Calculated properties

[r²SCAN] AlInCr2O8 (space group P-3m1) (remark: doubtful): effective mass of electrons = 1.43 mₑ
[LDA] cubic CsRbNaYCl6 (space group F-43m), biaxially strained by -1.6% in the (001) plane: effective mass of electrons = 1.27 mₑ
[r²SCAN] tetragonal PbMoO4 (space group I41/amd): effective mass of electrons = 0.92 mₑ
[r²SCAN] rhombohedral Cs5CuAs2 (space group R-3m): effective mass of electrons = 0.43 mₑ
[HSE] triclinic Au2Mo2O7 (space group P-1) (remark: doubtful): effective mass of electrons = 1.51 mₑ
[r²SCAN] monoclinic Ca3In2As4 (space group C2/m): effective mass of electrons = 0.27 mₑ
[PBEsol+D3] rhombohedral InGaZnO4 (space group R3m): effective mass of electrons = 0.19 mₑ; vs experiment: InGaZnO4 (R-3m): electron mass = 0.2 m_e (Seebeck coefficient against carrier density)
[GGA-PBEsol] trigonal ZnO (space group P3m1): effective mass of electrons = 0.12 mₑ; vs experiment: ZnO (P63mc): electron mass = 0.3 m_e
[mBJ] monoclinic InGeS3 (space group C2/m): effective mass of electrons = 0.38 mₑ
[r²SCAN] monoclinic Tl2PbBr4 (space group C2/m), -2.4% strain applied along the [100] axis: effective mass of electrons = 0.30 mₑ
[vdW-DF-C09] In4TeS3 (space group P21): effective mass of electrons = 0.40 mₑ
[r²SCAN] monoclinic Zn4S2SeTe (space group Pm), -2.4% (001) biaxial strain, out-of-plane dimension fixed: effective mass of electrons = 0.20 mₑ
[r2SCAN+D3(BJ)] orthorhombic C2HCl5 (space group Pnma), uniaxial ε_[001] = +2.4%, ε_⊥ = 0: effective mass of electrons = 1.74 mₑ
[GGA-PBEsol] tetragonal Ti2SiGeO8 (space group I-4m2): effective mass of electrons = 3.83 mₑ
[mBJ] Pb3ZnSe4 (space group P-43m): effective mass of electrons = 0.36 mₑ
[r2SCAN+D3(BJ)] Br (space group C2/m) (remark: doubtful): effective mass of electrons = 0.45 mₑ
[HISS] triclinic C4H6N4O3Se2 (space group P-1), -2.4% (100) biaxial strain, out-of-plane dimension fixed: effective mass of electrons = 2.49 mₑ
[WC] orthorhombic CdH2 (space group Pbcn): effective mass of electrons = 0.24 mₑ
[GGA-PBEsol] orthorhombic BaBiCuSe3 (space group Cmcm), in the unit cell of BaBiCuTe3 (remark: doubtful): effective mass of electrons = 0.29 mₑ
[r²SCAN] trigonal CdHg2ZnS4 (space group P3m1): effective mass of electrons = 0.09 mₑ
[r2SCAN+D3(BJ)] AlSbSiS (space group P3m1): effective mass of electrons = 0.48 mₑ
[GAM] tetragonal Ba4GeBr10 (space group I4/m): effective mass of electrons = 1.71 mₑ
[r²SCAN] chalcopyrite CuAlSe2, +3% (100) biaxial strain, out-of-plane dimension fixed: effective mass of electrons = 0.14 mₑ
[LDA] CaSn2Te3 (space group Immm): effective mass of electrons = 0.13 mₑ